Calculated properties

Task: estimate the r²SCAN result for ordered HgS0.25Se0.25Te0.5 (space group P3m1, #156).
Answer: mass per unit volume 7.652 g cm⁻³, average distance from each atom to its closest neighbor 2.699 Å, unit-cell parameter a 4.473 Å, unit-cell edge length c 14.64 Å and mean Hg-site bond distance (CN = 4) 2.744 Å

Task: estimate the GFN1-xTB (tight binding) result for NaAg3Cl4 (space group P-43m, #215).
Answer: lowest zone-centre optic mode frequency (negative when imaginary) 36.12 cm-1

Task: estimate the MACE-MPA-0 (machine-learned potential) result for Rb2PbO3 (space group Cmcm, #63) (remark: without LO-TO splitting).
Answer: highest-frequency Γ mode without LO–TO splitting 562 cm-1

Task: estimate the WC result for RuZrMo4N6 (space group P3m1, #156) (on the lattice of HfZrMo4N6).
Answer: theoretical electronic band gap 0.0 eV

Q: What does GW (G₀W₀@LDA) give for InGa2P3 (space group P3m1)?
A: The theoretical electronic band gap is 1.4 eV.

Task: estimate the GGA-PBE result for LaNdO3 (space group P3m1) (+1% biaxial strain in the (0001) plane, other dimensions held).
Answer: net magnetic moment μ 0.6 μB/atom

Q: What does LDA give for FeCo2Ni (space group P4/mmm, #123) (+1% biaxial strain in the (100) plane)?
A: The net magnetic moment μ is 1.6 μB/atom.

Task: estimate the SevenNet-0 (machine-learned potential) result for Pb2F3Cl (space group R3m, #160).
Answer: bulk modulus K 35 GPa

Task: estimate the PET-OMat-S+D3(BJ) (machine-learned potential) result for ordered W0.5Mo0.5Se1.25Te0.75 (space group P3m1, #156).
Answer: formation energy -0.4 eV per atom

Task: estimate the GGA-PBE result for B2 TiPt (space group Pm-3m, #221) (remark: doubtful).
Answer: average v_F 3.825 10⁵ m/s

Task: estimate the GGA-PBEsol result for a sheet of TiTaS2Te2 (on the lattice of HfTaS2Te2).
Answer: average DOS within approximately ±0.2 eV of the Fermi level 0.612 states/eV per atom

Task: estimate the GGA-PBEsol result for cubic In2Ge2O7.
Answer: electron band mass 0.19 mₑ

Task: estimate the r²SCAN result for 4H-GeC (space group P63mc) (remark: without LO-TO splitting).
Answer: highest-frequency Γ mode without LO–TO splitting 783 cm-1

Task: estimate the PET-OMAD-S+D3(BJ) (machine-learned potential) result for In3NAs2 (space group Imm2, #44) (+3% biaxial strain in the (001) plane).
Answer: strain energy E_s 9.724 meV atom⁻¹ and average in-plane stress (tensile positive) 2.248 GPa

Task: estimate the GGA-PBE result for cubic CoZrF6 (remark: not the ground state).
Answer: cell volume per atom 17 Å3/atom
In the lab, CoZrF6 (Fm-3m) shows a volume of 15.93 Å³/atom (diffraction).

Task: estimate the MACE-MPA-0+D3(BJ) (machine-learned potential) result for Al2S3 (space group Cc, #9) (-3% biaxial strain in the (001) plane).
Answer: cell volume per atom 20 Å3/atom

Q: What does r²SCAN give for Fe2PtNi (space group Pmmm, #47) (+3% biaxial strain in the (001) plane)?
A: The average DOS within approximately ±0.2 eV of the Fermi level is 0.606 states/eV per atom, the average v_F is 4.469 10⁵ m/s, the DOS spin polarization near E_F is -59.05 % and the largest on-site spin moment is 3.241 Bohr magnetons.

Q: What does HSE give for ordered Ca0.2Sr0.8 (space group R-3m, #166)?
A: The theoretical electronic band gap is 0.0 eV.

Task: estimate the GFN1-xTB (tight binding) result for wurtzite InN (at 4.5 GPa).
Answer: lowest zone-centre optic mode frequency (negative when imaginary) 65.19 cm-1

Q: What does GGA-PBE give for Co4InTl (space group P-6m2) (at 4 GPa)?
A: The average DOS within approximately ±0.2 eV of the Fermi level is 1.723 states/eV per atom, the DOS spin polarization near E_F is -67.49 % and the largest on-site spin moment is 1.424 Bohr magnetons.

Q: What does GGA-PBE give for ordered Si0.5Ge0.5 (space group P3m1, #156) (-1.5% uniaxial strain along [1-100])?
A: The unit-cell parameter a is 3.922 Å, the unit-cell edge length c is 13.01 Å, the mass per unit volume is 3.826 g cm⁻³, the average distance from each atom to its closest neighbor is 2.396 Å, the shortest bond length from Si to its first coordination sphere is 2.357 Å and the distance from Si to its farthest first-shell neighbor is 2.443 Å.

Task: estimate the r2SCAN+rVV10 result for In3GaSe3S (space group P3m1) (-3% biaxial strain in the (0001) plane).
Answer: lowest zone-centre optic mode frequency (negative when imaginary) 17.31 cm-1

Q: What does LDA give for Nb4CN3 (space group P3m1) (P3m1 order with 12% unlike pairs)?
A: The average DOS within approximately ±0.4 eV of the Fermi level is 0.407 states/eV per atom and the energy relative to the P-6m2 ordering is -21.49 meV atom⁻¹.

Q: What does MACE-MPA-0 (machine-learned potential) give for Zn2Sc2O5 (space group P6_3/mmc, #194) (-2.25% biaxial strain in the (11-20) plane)?
A: The cell volume per atom is 12 Å3/atom.